Crystal & Symmetry & Case & Method & Remark & Result & lab value \\
\hline
AsAlO3 & R3m & at 3 GPa & GW (G₀W₀@PBE) & - & computed direct band gap 6.296 eV & - \\
Sn2GeC & P-4m2 & at 4 GPa & PBE & - & average DOS within approximately ±0.2 eV of the Fermi level 0.172 states/eV per atom; avg. Fermi velocity v_F 3.861 10⁵ m/s & - \\
Mo₃S₇TaTe & Cm, no. 8 & -0.5% equibiaxial strain in (100) & r²SCAN+D3(BJ) & - & maximum distance from S to its first-shell neighbors 2.451 Å; strain perpendicular to the (100) plane 0.198 % & - \\
BaFe₂Te₃ & Cmcm, no. 63 & - & PBEsol & doubtful & E_form -0.46 eV per atom & - \\
Al₅As₈Ga₃ & P3m1, no. 156 & +2.4% (11-20) biaxial strain, out-of-plane dimension fixed & PBE0@PBE & - & computed direct band gap 1.982 eV & - \\
Al₇Te₁₀ & R32, no. 155 & +1% (10-10) biaxial strain, out-of-plane dimension fixed & PBEsol & - & computed direct band gap 1.429 eV & - \\
GeSi2N4 & Imma & - & HSE06@PBE & - & computed energy band gap 3.16 eV & - \\
Ge₂SSn₂Te₃ & Cm, no. 8 & +1% equibiaxial strain in (010) & PBE & - & strain energy 1.035 meV per atom; mean in-plane stress σ_∥ (positive = tensile) 0.626 GPa & - \\
NbNiAl2 & I-4m2 & +1.5% shear strain between [110] and [001] & PBE & - & computed energy band gap 0.00 eV & - \\
hexagonal Si₂W & - & +0.75% equibiaxial strain in (10-10) & B3LYP & - & computed direct band gap 1.522 eV & - \\
Ga₂PSb & P-4m2, no. 115 & +1.5% equibiaxial strain in (001) & PBEsol & - & strain perpendicular to the (001) plane -1.323 % & - \\
fcc Cu & - & - & PBE & - & volume 11.8 Å³/atom & volume = 11.79 Å³/atom (293 K, diffraction) \\
1T-CrSe₂ & - & -1.5% equibiaxial strain in (0001) & r²SCAN & - & net magnetization 0.77 μB/atom & - \\
O₄SiTi & F-43m, no. 216 & - & LDA & - & volume 20.3 Å³/atom & - \\
Al₂LaO₆Y & R32, no. 155 & strained +3.6% in shear between [1-100] and [0001] & MACE-MPA-0+D3(BJ) (machine-learned potential) & - & strain energy 3.489 meV per atom; shear stress σ_s 3.518 GPa & - \\
monoclinic O₂Zr & P2₁/c, no. 14 & +3% equibiaxial strain in (001) & LDA & doubtful & m_e* 1.52 m_0 & - \\
Bi₄K₂S₇ & C2/c, no. 15 & - & PBEsol & doubtful & hole effective mass (harmonic mean over directions) 1.753 m_0 & - \\
CdIn₂Se₄ & P-42m, no. 111 & +0.5% equibiaxial strain in (001) & r²SCAN & - & lattice parameter a 5.865 Å; lattice constant c 5.996 Å; crystal density 5.297 g/cm3; ⟨d_NN⟩ 2.622 Å; minimum first-shell coordination distance d_min of Cd 2.662 Å; maximum distance from Cd to its first-shell neighbors 2.662 Å & unstrained CdIn2Se4 (P-42m): density = 5.54 g/cm³ (direct experimental density, not x-ray); unstrained CdIn2Se4 (pseudocubic, P-42m): a = 5.817 Å \\
HfZr2TiO8 & Cm & +1.5% biaxial strain in the (010) plane & PET-OMat-S+D3(BJ) (machine-learned potential) & - & volume 13.8 Å³/atom & - \\
O₂Sn & P6₂22, no. 180 & - & HSEsol & - & computed direct band gap 3.698 eV & O2Sn (rutile, P42/mnm): band gap = 3.54 eV (298 K, direct) \\
Li2GeO3 & Cmc21 & - & PBEsol+D3 & - & computed direct band gap 3.760 eV & optical gap = 6.0 eV \\
CoIrSi₂ & P4/mmm, no. 123 & - & RPBE & - & average DOS within approximately ±0.2 eV of the Fermi level 0.694 states/eV per atom; avg. Fermi velocity v_F 3.494 10⁵ m/s & - \\
InGaPAs & Pmm2 & -0.75% biaxial strain in the (001) plane & HSE06 & - & computed energy band gap 0.92 eV & - \\
AlPb₂ & I4/mmm, no. 139 & - & PET-OMat-S (machine-learned potential) & - & volume 27.9 Å³/atom & - \\
ScNbN2I2 & P-6m2 & - & PBEsol & - & volume 19.3 Å³/atom & - \\
Ge₃O₈Si & R-3, no. 148 & -1.2% equibiaxial strain in (0001) & MACE-MPA-0 (machine-learned potential) & - & volume 8.5 Å³/atom & - \\
AlN₂Sc & R-3m, no. 166 & - & PBE & - & C33 505.9 GPa; C44 144.3 GPa & - \\
TaMo5N6 & P3m1 & - & r²SCAN & - & volume 12.1 Å³/atom & - \\
zinc-blende CdSe & - & - & PBEsol & - & computed direct band gap 0.475 eV & band gap = 1.7 eV (sphalerite, 300 K, direct) \\
L12 GaPt₃ & - & - & revTPSS & - & average DOS within approximately ±0.2 eV of the Fermi level 0.628 states/eV per atom; avg. Fermi velocity v_F 3.568 10⁵ m/s & - \\
CNNb₂ & R-3m, no. 166 & - & r²SCAN & - & average DOS within approximately ±0.2 eV of the Fermi level 0.288 states/eV per atom; avg. Fermi velocity v_F 7.739 10⁵ m/s & - \\
body-centered cubic Pt & - & - & r²SCAN & doubtful & structural energy difference ΔE relative to the fcc phase 103.5 meV per atom & - \\